1. BCo2 (I4/mcm): PBE (remark: doubtful) mean atomic volume 9 Å³/atom [observed: volume 8.85 Å³/atom (diffraction)]
2. Cl10Cs6CuZn (I-42m): PET-OMat-S (machine-learned potential) mean atomic volume 36 Å³/atom
3. CuO2Pb (P4/nmm), -0.8% isotropic strain within the (001) plane: rev-vdW-DF2 mean atomic volume 16 Å³/atom
4. AlO3Sc (Cm), +1.5% isotropic strain within the (100) plane: PET-OMat-S+D3(BJ) (machine-learned potential) mean atomic volume 11 Å³/atom [observed: unstrained AlO3Sc (Pnma): volume 9.30 Å³/atom (283 K, diffraction)]
5. CoFe3Ni2 (C2/m), uniaxially strained by +2% along [001]: PBE mean atomic volume 11 Å³/atom
6. ordered HfS0.5Se1.5 (P3m1), uniaxially strained by +1.2% along [11-20]: PBE+D3(BJ) mean atomic volume 24 Å³/atom
7. CoIr2Ru3 (C2/m): PBEsol mean atomic volume 13 Å³/atom
8. ordered GaTe0.5Se0.5 (P-3m1): PBEsol+D3(BJ) mean atomic volume 26 Å³/atom
9. Fe2PtNi (Pmm2), -0.5% biaxial strain in the (010) plane: EAM (force field) mean atomic volume 12 Å³/atom
10. STi (F-43m): PBE mean atomic volume 20 Å³/atom [observed: STi (R-3m): volume 14.86 Å³/atom (diffraction)]
11. AlTh (Cmcm), uniaxially strained by +3.6% along [100]: PBEsol mean atomic volume 26 Å³/atom
12. GeI2LaY (R3m), +2% isotropic strain within the (0001) plane: PET-OMAD-S+D3(BJ) (machine-learned potential) mean atomic volume 32 Å³/atom
13. GeSiN2O (Cc): PBE mean atomic volume 13 Å³/atom
14. Cl2CuF2Sc (P4mm): LDA mean atomic volume 15 Å³/atom
15. Pb2HfSnO6 (P4mm): MACE-MPA-0 (machine-learned potential) mean atomic volume 14 Å³/atom
16. BiNaS2 (R-3m): rev-vdW-DF2 mean atomic volume 24 Å³/atom